First-principles data

When orthorhombic dichromium boride (biaxial ε_∥ = +1.2%, (001) plane) is calculated with DFT (PBEsol), the cell volume per atom is 9.3 Å3/atom. In the lab, unstrained Cr2B (I4/mcm) shows a volume of 9.67 Å³/atom (diffraction).

We ran r²SCAN-L on orthorhombic Pd₂ZrMg (#65) and found that its density of states within about 0.4 eV of the Fermi energy is 0.642 states/eV per atom.

We ran PET-MAD-S 1.6 (machine-learned potential) on tetragonal ordered Ba₂.₅Sr₀.₅LaSn₄ (#139) and found that its lowest zone-centre optic mode frequency (negative when imaginary) is 27.14 cm-1.

When cubic Co₂Np (#227) (biaxial ε_∥ = +1.5%, (001) plane) is calculated with DFT (PBEsol), the cell volume per atom is 12.9 Å3/atom. In experiments on unstrained Co2Np (Fd-3m), the volume is 14.56 Å³/atom (diffraction).

We ran rVV10 on monoclinic C₄Br₂F₆Te (#15) (in the C₄Cl₂F₆Te lattice) (remark: doubtful) and found that its CBM effective mass is 4.43 m₀.

When tetragonal Au₂AgAsTe₄ (#121) is calculated with DFT (PBEsol), the density of states within about 0.2 eV of the Fermi energy is 0.443 states/eV per atom.

When HfNb2Mo (Immm) is calculated with MACE-MPA-0 (machine-learned potential), the Voigt–Reuss–Hill shear modulus is 51.73 GPa, the Hill Young's modulus E_H is 141.4 GPa, the isotropic Poisson ratio (VRH) is 0.366, the polycrystalline longitudinal sound velocity is 4.852 km/s, the transverse sound velocity v_t of the polycrystalline aggregate is 2.229 km/s and the Debye temperature from elastic wave velocities is 283.5 K.

When triclinic ordered GeSe₀.₂₅S₀.₇₅ (#1) is calculated with HSE06 hybrid DFT, the theoretical band gap is 0.95 eV.

When monoclinic Ni₈PtFeMn₂ (#8) (biaxial ε_∥ = +0.8%, (100) plane) is calculated with DFT (PBEsol), the density of states within about 0.4 eV of the Fermi energy is 0.908 states/eV per atom, the degree of spin polarisation around E_F is -6.43 %, the maximum atom-resolved spin moment is 3.259 Bohr magnetons, the energy relative to the unstrained structure is 1.771 meV per atom and the mean in-plane stress (negative in compression) is 3.153 GPa.

When monoclinic NiPt₃Fe₄ (#12) is calculated with EAM (force field), the bulk modulus K is 185 GPa.

When tetragonal Nb₃Si₂ (#127) (at a pressure of 15 GPa) is calculated with DFT-LDA (remark: doubtful: the average over energy may be far from the value at the Fermi level itself, and can even change the other way), the density of states within about 0.2 eV of the Fermi energy is 0.683 states/eV per atom.

We ran HISS on Zr4Pt4SiGe3 (Pm) and found that its density of states within about 0.4 eV of the Fermi energy is 0.117 states/eV per atom.